First-principles data

Calculations on trigonal Al2B4N3As3 [P3m1, trigonal] (constrained to the Al2B4N3P3 lattice) with PBE+rVV10L (remark: doubtful) yield a density of states within about 0.4 eV of the Fermi level of 0.300 states/eV per atom.
Calculations on monoclinic PbSi2S [Cm, monoclinic] (at 4.5 GPa) with r2SCAN+rVV10 (remark: doubtful) yield a density of states within about 0.4 eV of the Fermi level of 0.278 states/eV per atom.
Calculations on tetragonal HfGeN2 [P4/mmm, tetragonal] with DFT (PBE) yield a density of states within about 0.4 eV of the Fermi level of 0.280 states/eV per atom.
With DFT (PBE), we obtain for Cd7SeTe6 [R-3m] (remark: doubtful) a density of states within about 0.4 eV of the Fermi level of 0.321 states/eV per atom.
Calculations on monoclinic Mn6PtNi5 [P2/m, monoclinic] (under biaxial strain of -3.6% in the (010) plane, other dimensions fixed) with DFT (PBE) yield a density of states within about 0.4 eV of the Fermi level of 0.767 states/eV per atom, a spin polarisation near the Fermi level of -33.67 %, a largest spin moment on one atom of 3.504 μB, an energy relative to the unstrained cell of 36.42 meV/atom and a mean in-plane stress, positive in tension of -13.30 GPa.
With RPBE, we obtain for rhombohedral Ba3IrMn2O9 [R3m, rhombohedral] (remark: doubtful) a density of states within about 0.4 eV of the Fermi level of 0.309 states/eV per atom and a spin polarisation near the Fermi level of -39.36 %.
With DFT-LDA, we obtain for rhombohedral YSc6N7 [R-3m, rhombohedral] ((0001) plane strained biaxially by -1.5%) a density of states within about 0.4 eV of the Fermi level of 0.048 states/eV per atom.
With DFT (r2SCAN), we obtain for hexagonal Na2V3S6Te [P-62m, hexagonal] ([0001]–[1-100] shear strain: +3.38%) a density of states within about 0.4 eV of the Fermi level of 0.418 states/eV per atom, an energy relative to the unstrained cell of 0.687 meV/atom and a shear stress of 0.334 GPa.
Calculations on tetragonal Sr3HfMn2O9 [P4mm, tetragonal] ((001) plane strained biaxially by -0.75%) with DFT-LDA yield a density of states within about 0.4 eV of the Fermi level of 0.375 states/eV per atom and a largest spin moment on one atom of 2.571 μB.
With DFT-LDA, we obtain for SnSi3C2Ge2 [P3m1] a density of states within about 0.4 eV of the Fermi level of 0.258 states/eV per atom.
Calculations on monoclinic TaSn3Se8 [P2/m, monoclinic] (under biaxial strain of +1% in the (010) plane, other dimensions fixed) with PBE+D3(BJ) yield a density of states within about 0.4 eV of the Fermi level of 0.240 states/eV per atom, an energy relative to the unstrained cell of 1.322 meV/atom and a mean in-plane stress, positive in tension of 0.831 GPa.
Calculations on rhombohedral Fe5CuSe6 [R-3, rhombohedral] ((0001) plane strained biaxially by +1.5%) with PW91 yield a density of states within about 0.4 eV of the Fermi level of 0.984 states/eV per atom, a spin polarisation near the Fermi level of -36.35 % and a largest spin moment on one atom of 2.557 μB.
With DFT (PBEsol), we obtain for triclinic Na2LiNi3O6 [P-1, triclinic] ((010) plane strained biaxially by -3%) a density of states within about 0.4 eV of the Fermi level of 0.381 states/eV per atom, a spin polarisation near the Fermi level of 80.54 %, a largest spin moment on one atom of 0.764 μB, an energy relative to the unstrained cell of 12.11 meV/atom and a mean in-plane stress, positive in tension of -7.153 GPa.
Calculations on orthorhombic NbMnP [Pnma, orthorhombic] (-2% axial strain in the [010] direction) with DFT (PBE) yield a density of states within about 0.4 eV of the Fermi level of 0.778 states/eV per atom, a spin polarisation near the Fermi level of -40.65 %, a largest spin moment on one atom of 1.244 μB, an energy relative to the unstrained cell of 1.596 meV/atom and a uniaxial stress, positive in tension of -1.739 GPa. Measurements on unstrained NbMnP (orthorhombic Pnma) find an ordered moment of 1.2 μB (for Mn, earlier magnetic structure determination).
Calculations on trigonal Ti3Nb3Al2C4 [P-3m1, trigonal] with DFT (r2SCAN) yield a density of states within about 0.4 eV of the Fermi level of 0.296 states/eV per atom.
Calculations on hexagonal TaNbN2 [P-6, hexagonal] ([11-20]–[1-100] shear strain: +1.5%) with DFT (PBEsol) yield a density of states within about 0.4 eV of the Fermi level of 0.128 states/eV per atom, an energy relative to the unstrained cell of 1.242 meV/atom and a shear stress of 2.361 GPa.
With DFT (PBE), we obtain for NaInSTe [Pmm2] (remark: doubtful) a density of states within about 0.4 eV of the Fermi level of 0.356 states/eV per atom.
Calculations on Ta3Co8Al [C2/m] with DFT (PBE) yield a density of states within about 0.4 eV of the Fermi level of 0.700 states/eV per atom.
Calculations on trigonal NbMo7N8 [P3m1, trigonal] with WC yield a density of states within about 0.4 eV of the Fermi level of 0.442 states/eV per atom.
Calculations on MoTiSe3Te [P21/m] (+1% uniaxial strain along [100], other dimensions held) with DFT-LDA yield a density of states within about 0.4 eV of the Fermi level of 0.370 states/eV per atom, an energy relative to the unstrained cell of 1.093 meV/atom and a uniaxial stress, positive in tension of 1.556 GPa.
With PBE+D3(BJ), we obtain for NbMo3Se8 [Imm2] (remark: doubtful) a density of states within about 0.4 eV of the Fermi level of 0.279 states/eV per atom.
Calculations on tetragonal W2Mo2GeSi7 [P4mm, tetragonal] with DFT (PBEsol) yield a density of states within about 0.4 eV of the Fermi level of 0.127 states/eV per atom.
With GFN1-xTB (tight binding), we obtain for orthorhombic Mo3VS8 [Pmm2, orthorhombic] (remark: doubtful: it relaxed to a cell whose proportions differ from the given one's by over 8%) a density of states within about 0.4 eV of the Fermi level of 0.463 states/eV per atom.
Calculations on orthorhombic Cr3SnO8 [Pmmm, orthorhombic] with DFT (PBE) yield a density of states within about 0.4 eV of the Fermi level of 0.333 states/eV per atom, a spin polarisation near the Fermi level of 99.93 % and a largest spin moment on one atom of 1.798 μB.
Calculations on hexagonal CaZn2 [P6_3/mmc, hexagonal] with DFT (PBEsol) yield a density of states within about 0.4 eV of the Fermi level of 0.485 states/eV per atom.
With DFT-LDA, we obtain for NiAuAg6In4 [Cm] a density of states within about 0.4 eV of the Fermi level of 0.361 states/eV per atom.
With DFT (PBE), we obtain for cubic Fe2ZrO4 [Fd-3m, cubic] (constrained to the Fe2TiO4 lattice) a density of states within about 0.4 eV of the Fermi level of 0.498 states/eV per atom, a spin polarisation near the Fermi level of -99.79 % and a largest spin moment on one atom of 3.495 μB.
With DFT (PBE), we obtain for monoclinic Ga4Al2N3P3 [Cm, monoclinic] (under biaxial strain of -4.5% in the (100) plane, other dimensions fixed) a density of states within about 0.4 eV of the Fermi level of 0.029 states/eV per atom.
Calculations on cubic copper(II) gallate [Fd-3m, cubic] (constrained to the MnGa2O4 lattice) with DFT (PBEsol) (remark: doubtful) yield a density of states within about 0.4 eV of the Fermi level of 0.493 states/eV per atom.
With DFT (r2SCAN), we obtain for orthorhombic HfTaN2 [Amm2, orthorhombic] (+1% axial strain in the [001] direction) a density of states within about 0.4 eV of the Fermi level of 0.307 states/eV per atom, an energy relative to the unstrained cell of 1.759 meV/atom and a uniaxial stress, positive in tension of 4.996 GPa.
Calculations on orthorhombic Ru4IrCu3Al6 [Amm2, orthorhombic] (under biaxial strain of +1.5% in the (001) plane, other dimensions fixed) with DFT (PBEsol) yield a density of states within about 0.4 eV of the Fermi level of 0.521 states/eV per atom, an energy relative to the unstrained cell of 8.287 meV/atom and a mean in-plane stress, positive in tension of 6.500 GPa.
With vdW-DF-C09, we obtain for Ta3Ir2Co6Al [Cm] (at 12 GPa) a density of states within about 0.4 eV of the Fermi level of 1.062 states/eV per atom.